According to SevenNet-l3i5 (machine-learned potential), Tl2DyCuCl6 in Fm-3m (remark: without LO-TO splitting) has a highest phonon wavenumber at q = 0 (without LO–TO splitting) of 294 1/cm.
According to PBE+rVV10L, a 2D sheet of silicon diselenide (SiSe<sub>2</sub>) has a theoretical smallest valence-to-conduction band gap at the same k-point of 1.061 eV.
At the LDA level, SnHfBa<sub>4</sub>O<sub>8</sub> in C2/m shows an enthalpy of formation of -3.14 eV/atom.
At the PBEsol level, NbHf<sub>2</sub>O<sub>6</sub> in P-3m1 (uniaxial strain ε = +0.75% along [1-100]) shows an average transverse strain of -0.290 %.
At the PBE+D3(BJ) level, HfSSe in P3m1 shows an elastic tensor component C<sub>33</sub> of 44.84 GPa and an elastic tensor component C<sub>44</sub> of 12.71 GPa.
According to MACE-MPA-0 (machine-learned potential), SnHfO<sub>4</sub> in Cmmm (uniaxial strain ε = -1% along [010]) has a strain-induced change in total energy of 1.398 meV atom⁻¹ and a uniaxial stress σ (positive in tension) of -3.556 GPa.
According to r²SCAN, SnMn<sub>2</sub>V in Ama2 (remark: doubtful: it includes the strain energy of another functional's geometry) has an enthalpy of formation of 0.02 eV/atom.
At the r²SCAN level, NbAl<sub>2</sub>NaO<sub>6</sub> in P4mm shows a theoretical electronic band gap of 0.66 eV.
Experiment gives unstrained PbFCl (P4/nmm) an optical gap of 4.59 eV (single crystal, transmission edge). At the HSE06@PBE level, matlockite (PbFCl) in P4/nmm (-2% biaxial strain in the (100) plane) shows a theoretical smallest valence-to-conduction band gap at the same k-point of 4.535 eV.
As measured, unstrained NiK2O2 (I4/mmm) has a volume of 20.06 Å³/atom (diffraction). According to PBEsol, NiK<sub>2</sub>O<sub>2</sub> in I4/mmm (-1% (001) biaxial strain) has an atomic volume of 19.1 Å³/atom.
At the PBEsol level, SnGeSi14 in P-4m2 shows an atomic volume of 21.0 Å³/atom.
According to PBE, AlGaSb<sub>2</sub> in Cm has a ⟨d⟩ from the Sb site to its 4 NNs of 2.693 angstrom.
According to PBE, SnPt in P6<sub>3</sub>/mmc (lattice fixed to that of AuSn) has a DOS within ~0.2 eV of E<sub>F</sub> of 0.432 states/eV per atom and an average Fermi velocity of 8.730 10⁵ m/s.
At the r²SCAN level, Zn<sub>3</sub>MgO<sub>4</sub> in Cc (-1% (001) biaxial strain) shows a directionally averaged hole effective mass (harmonic mean) of 0.816 m0, a strain-induced change in total energy of 1.418 meV atom⁻¹ and an average in-plane normal stress (+ tensile, − compressive) of -1.850 GPa.
At the PBEsol level, ScAgCs2F6 in No. 225 (using the Cs2AgGaF6 cell parameters) (remark: without LO-TO splitting) shows a highest phonon wavenumber at q = 0 (without LO–TO splitting) of 533 1/cm.
According to HSE06+D3(BJ), TaLi<sub>2</sub>SbO<sub>6</sub> in R3 has a theoretical electronic band gap of 4.57 eV.
At the PBEsol level, Al<sub>2</sub>GaN<sub>3</sub> in I-4m2 shows a G<sub>Hill</sub> of 114.3 GPa, a Hill Young's modulus E<sub>H</sub> of 287.5 GPa, an elastic tensor component C<sub>11</sub> of 390.5 GPa, an elastic tensor component C<sub>12</sub> of 49.37 GPa and an elastic tensor component C<sub>13</sub> of 155.5 GPa.
According to PBE, VNb<sub>4</sub>N<sub>5</sub> in P-6m2 (-1% (0001) biaxial strain) has a DOS within ~0.2 eV of E<sub>F</sub> of 0.128 states/eV per atom.
At the GW (G₀W₀@PBE) level, In3P2As in P3m1 shows a theoretical smallest valence-to-conduction band gap at the same k-point of 0.840 eV.
At the MACE-MPA-0 (machine-learned potential) level, Pb<sub>5</sub>SSe<sub>4</sub> in I4/mmm (-0.75% (110) biaxial strain) shows an atomic volume of 29.3 Å³/atom.
At the PBE+D3(BJ) level, In4TeSeS2 in No. 156 shows an enthalpy of formation of -0.46 eV/atom.
At the r²SCAN level, AsAlNSb in P3m1 (lattice fixed to that of InAlNSb) shows a DOS within ~0.2 eV of E<sub>F</sub> of 0.305 states/eV per atom.
At the r²SCAN level, ReMgSr<sub>2</sub>S<sub>6</sub> in Fm-3m (initial symmetry I4/mmm) shows a DOS within ~0.2 eV of E<sub>F</sub> of 0.604 states/eV per atom and an energy relative to the Fm-3m phase of 0.00 meV atom⁻¹.
At the PET-OMAD-S (machine-learned potential) level, GeMgSeTe in P4/mmm shows a G<sub>Hill</sub> of 34.53 GPa, a Hill Young's modulus E<sub>H</sub> of 86.37 GPa, an elastic tensor component C<sub>11</sub> of 98.12 GPa, an elastic tensor component C<sub>12</sub> of 52.91 GPa, an elastic tensor component C<sub>13</sub> of 20.26 GPa and an elastic tensor component C<sub>33</sub> of 136.4 GPa.